CuZnZr in P-6m2, hexagonal / r2SCAN / volume 15.8 A^3/atom
Ge2N2O in Imm2, orthorhombic, (001) in-plane biaxial strain of +0.8% / MACE-MPA-0+D3(BJ) (machine-learned potential) / volume 13.8 A^3/atom; vs measured: unstrained Ge2N2O (Cmc21): volume = 13.68 Å³/atom (diffraction)